[GGA-PBEsol] Al2 As1 Sb1 [P3m1, no. 156], -3% equibiaxial strain in (0001), other strain components zero: strain energy = 23.11 meV/atom, mean in-plane stress (negative in compression) = -5.070 GPa
[EAM (force field)] NiAg3 [Pmm2]: cell volume per atom = 15.9 Å3/atom
[vdW-DF-cx] Pb1 S1 Se1 Zn1 [R3m, no. 160] (remark: without LO-TO splitting): highest Γ-point phonon frequency = 222 cm⁻¹
[rigid-ion Morse (force field)] Ba2 O6 Sn1 Ti1 [P4/mmm, no. 123]: cell volume per atom = 13.4 Å3/atom
[PBE+D3(BJ)] Mo1 S4 Ta1 [P6̄m2, no. 187], under 1.5 GPa pressure: lattice parameter along the a axis = 3.212 angstrom, cell length c = 11.80 angstrom, volumetric mass density = 6.383 g/cm3, mean nearest-neighbor separation = 2.427 angstrom, minimum distance from Mo to its nearest neighbors = 2.409 angstrom, d_max from Mo to its first coordination shell = 2.409 angstrom
[PBE+D3(BJ)] tetragonal perovskite PbVO₃, ferromagnetic (001) planes stacked antiferromagnetically: lattice parameter along the a axis = 3.793 angstrom, cell length c = 4.769 angstrom, volumetric mass density = 7.408 g/cm3, mean nearest-neighbor separation = 1.943 angstrom [observed: PbVO3 (layered tetragonal perovskite, P4mm): a = 3.8, c = 4.67 Å (powder, diffraction)]
[PET-OMAD-S (machine-learned potential)] Sn3STe2 [P-3m1], P-3m1 order with 33% unlike pairs: cell volume per atom = 28.3 Å3/atom
[GGA-PBE] HfSn3O8 [Pm], +1.6% uniaxial strain along [100]: strain energy = 0.154 meV/atom, uniaxial stress (tension positive) = 0.146 GPa
[LAK] Al3 In1 O6 [Cm, no. 8], with the lattice vectors of InGa₃O₆: directional harmonic mean hole mass ⟨1/m_h*⟩⁻¹ = 5.491 mₑ
[GGA-PBEsol] Mg2 O3 Zn1 [P3̄m1, no. 164], uniaxially strained by -1% along [0001]: average lateral strain = 0.216 %
[r²SCAN] CoAs [P63mc]: average DOS within approximately ±0.2 eV of the Fermi level = 0.712 states/eV per atom, average band velocity magnitude at E_F = 3.039 10⁵ m/s, DOS spin polarization near E_F = -35.18 %, largest local spin magnetic moment μ_spin = 1.039 μ_B
[r²SCAN] Mn1 Se1 [Fm3̄m, no. 225], under 3 GPa pressure: cell volume per atom = 19.7 Å3/atom [observed: Mn1 Se1 (P63mc) at ambient pressure: volume 24.70 Å³/atom (diffraction)]
[GGA-PBE] Mo1 W2 [Fmmm, no. 69], uniaxially strained by +1.5% along [100]: lattice parameter along the a axis = 3.224 angstrom, cell length b = 4.487 angstrom, cell length c = 13.40 angstrom, volumetric mass density = 15.88 g/cm3, mean nearest-neighbor separation = 2.752 angstrom, minimum distance from W to its nearest neighbors = 2.752 angstrom
[GGA-PBEsol] monoclinic GaAlO₃: directional harmonic mean hole mass ⟨1/m_h*⟩⁻¹ = 4.165 mₑ
[r²SCAN] cubic perovskite RbPbCl₃, under 0.5 GPa pressure: cell volume per atom = 35.3 Å3/atom
[PW91] Fe2 Sc1 Ta1 [Fm3̄m, no. 225], with the lattice vectors of TiTaFe₂: average band velocity magnitude at E_F = 2.758 10⁵ m/s, largest local spin magnetic moment μ_spin = 0.000 μ_B